We ran rev-vdW-DF2 on BHOH on Mo(321) and found that its minimum bond length from adsorbed-species boron to surface molybdenum is 2.27 Å, its minimum bond length from adsorbed-species hydrogen to surface molybdenum is 1.85 Å, its minimum bond length from adsorbed-species oxygen to surface molybdenum is 2.27 Å, its adsorbate B–H bond length is 1.33 Å, its adsorbate B–O bond length is 1.48 Å and its adsorbate O–H bond length is 0.98 Å.
When the reaction AlH(Me-amd)* → AlH* + Me-amd* on Cu(111) (Me-amd: N,N'-dimethylacetamidinate) is calculated with RPBE//rev-vdW-DF2 (remark: this method puts whole depositions too far uphill), the energy of reaction with all species adsorbed separately is 1.56 eV.
When the gas-phase reaction SiCl3OCH(CH3)2 → CH3CHCH2 + SiCl3OH is calculated with CCSD(T)//PBE0-D3(BJ) (remark: not checked against measurements), the enthalpy of reaction at 298 K is 66.1 kJ mol⁻¹.
We ran HISS on an interstitial Ir atom (Ir(i)) in alpha-Al2O3 (space group R-3c) (net magnetization 0 μB (q = +3), 1 μB (q = +2), metastable geometry for q = +3) (remark: the same atoms are lower as another defect; such values missed their lab check) and found that its relaxation energy in charge state +3, from the equilibrium geometry of charge state +2 is 2.04 eV, its Huang-Rhys parameter for charge state +3, from the relaxed geometry of charge state +2 is 27, its 1D effective phonon energy ħΩ, charge +3, +3/+2 CCD is 70 meV, its relaxation energy in charge state +2, from the equilibrium geometry of charge state +3 is 2.05 eV, its Huang-Rhys parameter for charge state +2, from the relaxed geometry of charge state +3 is 30 and its 1D effective phonon energy ħΩ, charge +2, +3/+2 CCD is 63 meV.
We ran r²SCAN on AgSbTe2 (space group P4/mmm) (remark: without dispersion, so weakly bound layers or chains may lie too far apart; the lattice has imaginary phonons at 295 K in one or more functionals) and found that its lattice parameter a is 4.317 Å and its unit-cell parameter c is 6.056 Å. As measured, it has a = 4.29, c = 6.067 Å (293 K, diffraction).
When an O atom (bonded to 2 In and 1 Ga; to 3 In and 1 Ga without the defect; 2.13 Å from the defect) at an O vacancy (charge 0; the missing O was bonded to 1 In and 2 Ga; nearest metals In at 1.4 Å, Ga at 2.0 Å, Ga at 2.5 Å, Zn at 3.5 Å and Ga at 3.5 Å) in amorphous multicomponent oxide with In, Ga and Zn cations in a mole ratio of 2:3:1 is calculated with HSE06 on r²SCAN geometries (remark: such values missed their lab check; a learned potential made the glass; the sign means little, as η is near 1), the C_Q(¹⁷O) is -4.51 MHz.
We ran ωB97M-V/SMD//B3LYP-D4 with 12 explicit outer waters on the reaction [Pd(H2O)4]²⁺ + C2H3N3 ⇌ [Pd(C2H3N3)(H2O)3]²⁺ + H2O in aqueous solution (ligand, in any protonation state: 1,2,4-triazole) (remark: this method missed its lab check; the method's mean absolute error on like measurements is 1.8 log units; a structure keeps a stray imaginary mode) and found that its log stability constant (log₁₀ K) at 25 °C is 8.9 and its ΔG° of reaction at 25 °C is -50.9 kJ mol⁻¹.
We ran r²SCAN on one extra Li atom in amorphous SiC:H containing 42% H (total charge +1, EF halfway between the band edges, sample mean over cells with the metal at each cell's lowest-energy site) (remark: not checked against measurements; the glass is a bond-switching model; the glass settled further in some cells) and found that its heat of solution relative to bulk Li is 0.06 eV and its solution energy relative to an isolated Li atom is -1.51 eV.
We ran r²SCAN on β-Ga2O3 (space group C2/m) doped with 6.3×10²⁰ cm⁻³ Ge substituting for 1.67% of the Ga (charge-neutral periodic doping, site bonded to 4 oxygen atoms, cell fixed to the undoped r2SCAN lattice, dopant site symmetry m, no spin-orbit interaction) (remark: not checked against measurements; another form is close in energy, and other methods may prefer it) and found that its number of free electrons per dopant atom is 1.
We ran r²SCAN+rVV10 on the reaction [C4H9S]* + Hf(NMe2)4 → NMe2* + [C4H9S]Hf(NMe2)3 (Hf(NMe2)4 = tetrakis(dimethylamido)hafnium) at a full inhibitor layer of butanethiol (bound by BuSH + OH* → C4H9S* + H2O; 3.3 per nm²) on amorphous HfO2 film surface with an areal OH density of 6.7/nm² (in-plane cell area 1.19 nm²) (remark: not checked against measurements; from a constrained structure, not a true saddle; one patch of a glass that a learned potential made) and found that its ETS − E(separated reactants) is 0.02 eV and its surface reaction barrier starting from the adsorbed state is 0.88 eV.
We ran transition-state theory with Eckart tunneling on ωB97M-V//ωB97X-D3(BJ) on the gas-phase abstraction Ru(CH2CHCHCH2)(PhEt) + CH3 → Ru(cyclo[C(CHCH3)CHCHCHCHCH])(CH2CHCHCH2) + CH4 (PhEt: ethylbenzene) (remark: not checked against measurements) and found that its common logarithm of the high-pressure limiting rate coefficient in cm³ molecule⁻¹ s⁻¹ at 100 °C is -18.1, its common logarithm of the high-pressure limiting rate coefficient in cm³ molecule⁻¹ s⁻¹ at 200 °C is -17.2, its common logarithm of the high-pressure limiting rate coefficient in cm³ molecule⁻¹ s⁻¹ at 300 °C is -16.5 and its common logarithm of the high-pressure limiting rate coefficient in cm³ molecule⁻¹ s⁻¹ at 400 °C is -16.0.
When the decomposition of adsorbed SiI3OCH(CH2N(CH3)2)(CH3) to adsorbed SiI2OCH(CH2N(CH3)2)(CH3) and an adsorbed iodine atom on the silicon-terminated (111) surface of NiSi2 is calculated with RPBE//rev-vdW-DF2 (remark: the reactant is unbound in this method, so this means little), the barrier height from the adsorbed reactant to the transition state is 0.28 eV.
When the gas-phase DEA reaction WOF4(AsH3) + e⁻ → WOF3(AsH3)⁻ + F is calculated with r²SCAN-D4//ωB97X-D3(BJ) (remark: not checked against measurements; a ground state's spin is unsure), the thermochemical threshold at 0 K is 4.08 eV.
When Si–N bond rupture upon HF attack on the silicon nitride model compound SiF3-NH2 in aqueous media (3 additional explicit H₂O, etchant at 1 mol L⁻¹, associative reaction path) is calculated with ωB97M-V/SMD//B3LYP-D4 (remark: this method missed its lab check; the change with temperature is unreliable; ωB97M-V's Si-N barriers are far below those from measured etch rates), the ΔG‡ at 80 °C (maximum rise in G from the reactants or any prior minimum) is 73.0 kJ mol⁻¹ and the log₁₀(k_TST/s⁻¹) per bond (80 °C, [etchant] = 1 M) is 2.1.
We ran r²SCAN+rVV10 on a C atom (bonded to 2 N and C) of gaseous N,N'-di-tert-butylacetamidine (HtBu-amd) (isolated-molecule calculation) and found that its min. C-N bond distance is 1.28 Å, its length of the longest carbon–nitrogen bond is 1.37 Å and its carbon–carbon bond length is 1.52 Å.
We ran r²SCAN+rVV10 on RuO4 on the (0001) face of low-quartz SiO2 bearing 9.7 geminal silanol groups per nm² (molecular adsorption, coverage 0.70 nm⁻²) (remark: this method missed its lab check) and found that its E_slab+ads − E_slab − E_ads,free is -0.40 eV.
When Sn on S's site in 2H-WS2 (space group P63/mmc) (with the pure elements as reservoirs) is calculated with HSE (remark: not checked against measurements), the defect formation energy with EF halfway between the VBM and CBM is 3.68 eV, the stable charge state q at midgap EF is -1 e, the formation energy at the VBM for charge state 0 is 3.84 eV, the formation energy at the VBM for charge state -1 is 4.47 eV and the formation energy at the VBM for charge state -2 is 5.59 eV.
We ran HSE06 on r²SCAN geometries on an O atom (bonded to 4 In at 2.12 to 2.28 Å) in amorphous In-Zn mixed oxide with a molar In-to-Zn ratio of 1:1 (pristine structure from quench run 4) (remark: such values missed their lab check; a learned potential made the glass) and found that its C_Q(¹⁷O) is 1.53 MHz.
We ran r²SCAN on the vacancy-vacancy pair (V(O)–V(O)) in beta-Ga2O3 (space group C2/m) (on O bonded to 3 Ga at 1.91 Å on average and O bonded to 3 Ga at 1.87 Å on average, magnetization 0 μB per cell at charge +2 and 1 μB per cell at charge +1) (remark: one charge is never the lowest (negative U); the host also self-traps holes; such energies were too low in their lab check) and found that its vertical emission energy for radiative hole capture at charge state +1 is 1.26 eV.
We ran HSE06 on r²SCAN geometries on a Zn atom (bonded to 4 O at 1.95 to 2.12 Å) in amorphous In-Ga-Zn oxide (In:Ga:Zn = 1:1:2) (defect-free, quenched sample 4) (remark: such values missed their lab check; a learned potential made the glass) and found that its zinc-67 quadrupolar coupling C_Q is 19.4 MHz.
When gaseous BaMe⁺ (singlet, cation of: methylbarium) is calculated with ωB97X-D3(BJ), the zero-point energy correction is 0.900 eV, the lowest harmonic vibrational wavenumber is 449 cm⁻¹ and the highest harmonic frequency is 3041 cm⁻¹.
We ran HSE on the N-vacancy pair (N(O)–V(O)) in rutile GeO2 (space group P42/mnm) (defect charge +2, electron spin 1/2, point symmetry close to C_2v) and found that its total spin population on the Ge atoms is -0.03 electrons, its total spin population on the N atoms is 0.89 electrons and its total spin population on the O atoms is 0.13 electrons.
We ran r²SCAN+rVV10 on the reaction N-H* + MoOF4 → N-MoOF3* + HF at a full inhibitor layer of acetylacetone (enol) (bound by Hacac + NH2* → C5H7O2* + NH3; 3.4 per nm²), less one molecule per cell, on amorphous Si3N4 with 4.3×10¹⁴ cm⁻² NH2 and 4.3×10¹⁴ cm⁻² NH (in-plane cell area 1.16 nm²) (remark: one patch of a glass that a learned potential made; the slab has a lower form) and found that its Bader charge of the reacting N atom at the transition state is -1.67 e, its Bader charge of the reacting H atom at the transition state is 0.65 e, its Bader charge of the reacting Mo atom at the transition state is 2.91 e and its Bader charge of the reacting F atom at the transition state is -0.76 e.
We ran DLPNO-CCSD(T)/CBS//B3LYP-D4 plus ωB97M-V/SMD solvation with no outer waters on the complexation reaction [TiO(OH)4]²⁻ + H4SiO4 = [Ti(H3SiO4)(OH)5]²⁻ in water (ligand, in any protonation state: silicate) (remark: not checked against measurements, and ωB97M-V/SMD's mean absolute error on binding constants is 8.1 log units) and found that its decadic logarithm of Keq at 25 °C is 0.6.
We ran HSE06 (relaxed in HSE06) on N-doped amorphous Ga-Zn-O (one N_O, Ga:Zn = 5:1) (at an O site with original Ga–O bond lengths of 1.85, 1.85 and 1.89 Å) (remark: a learned potential made the glass; not checked against measurements, and a related check on crystals missed; one site in one model) and found that its reaction energy ΔE for V_O (charge 0) + ½N2 → filled site (charge -1) with EF at the conduction band minimum (negative if favourable) is -0.88 eV and its reaction energy ΔE for V_O (charge +2) + ½N2 → filled site (charge -1) with EF at the conduction band minimum (negative if favourable) is -1.26 eV.
We ran HSE on interstitial C at the interfaces of SiO2 with both polar surfaces of 4H-SiC (3.3 Å into the amorphous SiO2 from interface 1, the Si face, (0001), of 4H-SiC against SiO2, bonded to 1 O + 1 Si at charge +2, bonded to 1 O + 2 Si at charge -2) (remark: one site in one model; this method missed its lab check) and found that its C-13 Fermi contact hyperfine constant A_iso of the most spin-polarized atom, charge state +1 is 316.3 MHz.
When gaseous HfFCl2 (name: dichlorofluorohafnium) is calculated with ωB97X-D3(BJ), the distance between the hafnium and fluorine atoms is 1.897 Å, the centre-to-ligand Hf–Cl distance is 2.335 Å, the Cl–Hf–Cl valence angle is 123 ° and the Cl-Hf-F bond angle is 119 °.
We ran rev-vdW-DF2 on 2L WSe2 (3R, AbA/BcB) (biaxial strain of -1%, stacking sequence read from the bottom up, capital letters denote anions) (remark: not checked against measurements; sensitive to the choice of valence shells) and found that its interlayer separation measured between the facing planes of atoms is 3.200 Å.
We ran HSE06 on r²SCAN geometries on an In atom (bonded to 5 O and 1 H; to 6 O without the defect; 2.29 Å from the defect) at an O vacancy holding one H (charge -1; as H on metal; the missing O was bonded to 3 In and 1 Ga; nearest metals Ga at 2.0 Å, In at 2.3 Å, In at 2.3 Å, In at 2.8 Å and Zn at 3.5 Å) in amorphous multicomponent oxide with In, Ga and Zn cations in a mole ratio of 3:2:1 (remark: such values missed their lab check, which had only other elements; a learned potential made the glass; it may ionize in a larger cell; metals trap two of the electrons, and in HSE06 such forms are almost never as stable as charge +1; includes a lasting rearrangement of the glass) and found that its ¹¹⁵In nuclear quadrupole coupling constant (C_Q) is 200 MHz.
We ran rev-vdW-DF2 on SiHCl3 on Ru(0001) (remark: this method missed its lab check; some starts fell apart, so it may be short-lived) and found that its chemisorption or physisorption energy (negative if bound) is -0.57 eV and its formation energy taking HCl(g), SiH4(g) and H2(g) as reference states is -2.99 eV.
We ran HSE06 ΔSCF on an O atom (bonded to 2 Si at 1.65 to 1.68 Å and 1 Hf at 2.25 Å; 0.6 Å into the amorphous SiO2 from the interface) in a stack of atomistic model 2 of the all-amorphous HfO2-on-SiO2 stack (remark: atoms' shifts narrowly missed their lab check; one small model of the interface; includes this model's interface dipole) and found that its O 1s core-level shift with respect to the mean binding energy in the a-HfO2 interior is 2.33 eV.
When an O atom (bonded to 1 In and 2 Ga; 3.87 Å from the defect) at interstitial H (charge -1; as a hydroxyl; nearest metals In at 2.3 Å, In at 2.5 Å, Zn at 2.5 Å, In at 2.6 Å and In at 2.8 Å) in amorphous In-Ga-Zn oxide (In:Ga:Zn = 4:2:3) is calculated with LAK on r²SCAN geometries (remark: such values missed their lab check; a learned potential made the glass; metals trap two of the electrons, and in HSE06 such forms are almost never as stable as charge +1), the C_Q(¹⁷O) is 4.89 MHz.